According to LDA+U, As3FeO7 [C2221] (remark: not the ground state) has a theoretical Eg of 0.00 eV.
At the DFT-PBEsol level, Pd3Sn [Fm-3m] shows a crystal density of 11.54 g/cc, a ⟨dNN⟩ of 2.735 Å, a lattice parameter a of 6.316 Å and an average distance from the Pd site to its 8 nearest neighbors of 2.735 Å.
At the DFT-HSE06 level, AlCa2O6Ta [Fm-3m] (in the unit cell of Sr2AlTaO6) shows a theoretical smallest valence-to-conduction band gap at the same k-point of 5.130 eV and a median optical transition energy of 10.28 eV.
At the MACE-MPA-0 (machine-learned potential) level, Al7Cu6Ni [P2/m] (remark: doubtful: it relaxed to a cell whose proportions differ from the given one's by over 8%; without LO-TO splitting) shows a highest Γ-point phonon frequency of 322 cm-1.
According to DFT-r2SCAN, ordered In0.5Al0.5P0.25Sb0.75 [P-4m2] has an electron band mass of 0.08 m₀.
At the PET-OMat-S (machine-learned potential) level, Ag6CdIn [P4/mmm] shows a lowest ω_opt(Γ) (< 0 if imaginary) of 66.78 cm-1.
At the DFT-PBEsol level, Ni7Si [Fm-3m] (+2.4% uniaxial strain along [111], other dimensions held) shows a density of states N(E) averaged over approximately EF ± 0.2 eV of 1.290 states/eV per atom, a spin polarization P close to the Fermi level of -64.14 %, a highest spin magnetic moment among all atomic sites of 0.615 Bohr magnetons, an elastic strain energy of 6.898 meV per atom and an applied uniaxial stress (σ > 0 for tension) of 9.146 GPa.
According to DFT-r2SCAN, PtZn7 [Fm-3m] (ε_biax = +1.5% in the (110) plane, all other strains zero) has a ⟨dNN⟩ of 2.706 Å, a shortest center-to-vertex distance in the Pt coordination polyhedron of 2.706 Å and a distance from platinum to the furthest atom in its first coordination sphere of 2.747 Å.
At the r²SCAN-L level, Hf6PtSn [P-3] (remark: doubtful: it includes the strain energy of another functional's geometry) shows an enthalpy of formation of -0.37 eV atom⁻¹.
According to DFT-r2SCAN, Hf3NSi2 [P-3m1] (remark: doubtful: it relaxed to a cell whose proportions differ from the given one's by over 8%) has a density of states N(E) averaged over approximately EF ± 0.2 eV of 0.529 states/eV per atom.
At the DFT-PBEsol level, CoNi2 [C2/m] shows a shortest center-to-vertex distance in the Ni coordination polyhedron of 2.426 Å and a distance from nickel to the furthest atom in its first coordination sphere of 2.476 Å.
At the vdW-DF3-opt1 level, GeY [P63/mmc] (wurtzite-type initial configuration) shows an enthalpy of formation of -0.35 eV atom⁻¹.
According to DFT-PBEsol, CuSr5 [P4/mmm] (remark: without LO-TO splitting) has a highest Γ-point phonon frequency of 123 cm-1.
At the DFT-HSE06 level, Bi2SbZr3 [Cmcm] (-3% axial strain in the [010] direction) (remark: doubtful) shows an elastic strain energy of 13.02 meV per atom.
At the DFT-PBEsol level, La3N3P2Pt2 [I4/mmm] shows a theoretical Eg of 0.00 eV.
At the DFT (LDA) level, Hf2SeTe5Zr [P3m1] shows a density of states N(E) averaged over approximately EF ± 0.2 eV of 0.263 states/eV per atom.
In the lab, O3SnTi (R-3) shows a highest zone-centre phonon of 706 cm⁻¹ (powder, 300 K, Raman). At the MACE-MPA-0 (machine-learned potential) level, O3SnTi [I4/m] (remark: without LO-TO splitting) shows a highest Γ-point phonon frequency of 762 cm-1.
At the DFT-HSE06 level, CoGaNi2O6 [R3] (biaxially strained by +2% in the (0001) plane) shows a theoretical Eg of 1.74 eV.
Measurements on SSeW (P3m1) find an optical gap of 1.84 eV (film, 1 layer, photoluminescence band centre). According to r²SCAN+D3(BJ), SSeW [Pm] (+2.25% axial strain in the [001] direction) has a theoretical Eg of 1.15 eV.
According to BEEF-vdW, Ag2Hg7 [P-31m] (remark: doubtful: it relaxed to a cell whose proportions differ from the given one's by over 8%) has an average volume per atom of 26.4 Å^3/atom.
At the PET-OMat-S (machine-learned potential) level, AcLaSeTe3Tl2 [Cm] (Cm-ordered, unlike-pair fraction 50%) shows an average volume per atom of 38.7 Å^3/atom.
At the DFT-HSE06 level, HgLi2SeSiTe3 [P1] (remark: doubtful: it includes the strain energy of another functional's geometry) shows an enthalpy of formation of -0.55 eV atom⁻¹.
According to PBE0-1/3, ordered CsMg0.5Cd0.5Sb0.75As0.25 [Fmm2] (P = 2 GPa) has a theoretical smallest valence-to-conduction band gap at the same k-point of 2.087 eV.
At the GW (G0W0 from r²SCAN) level, MnTiF6 [P-1] (-2% biaxial strain in the (010) plane) (remark: doubtful: the step to a band edge, which was taken from another method's bands, may not hold here) shows a theoretical Eg of 4.37 eV.
According to PBEsol+DMFT, MnFe6 [C2/m] (+2% uniaxial strain along [010]) (remark: not the ground state) has a largest persistent d-electron local moment in the paramagnet of 0.704 Bohr magnetons, a largest instantaneous d-shell moment m_inst of 2.165 Bohr magnetons and a mass enhancement factor of 1.933.
At the SevenNet-0+D3(BJ) (machine-learned potential) level, Hg2Zn2SeTe3 [P3m1] shows an average volume per atom of 30.1 Å^3/atom.
At the HSE06+D3 level, C6F15P [R-3] (at 1.5 GPa) shows a theoretical Eg of 6.31 eV.
According to PET-OMat-S (machine-learned potential), CoRh3 [P63/mmc] has an average volume per atom of 13.4 Å^3/atom.
Experimentally, unstrained C10H14MgN4O8 (P-1) has a volume of 9.69 Å³/atom (293 K, diffraction). According to HSE06+D3, C10H14MgN4O8 [P-1] (biaxially strained by +1.5% in the (001) plane) has an average volume per atom of 9.4 Å^3/atom.
According to DFT-r2SCAN, IrPt2NiAl4 [Cmmm] has an enthalpy of formation of -0.93 eV atom⁻¹.
At the MACE-MPA-0 (machine-learned potential) level, P2SiZn [Pna21] (-0.75% axial strain in the [100] direction) shows an average volume per atom of 19.6 Å^3/atom.
According to GW (G0W0 from HSE06), O8Si3Zr [P-42m] has a theoretical Eg of 6.53 eV.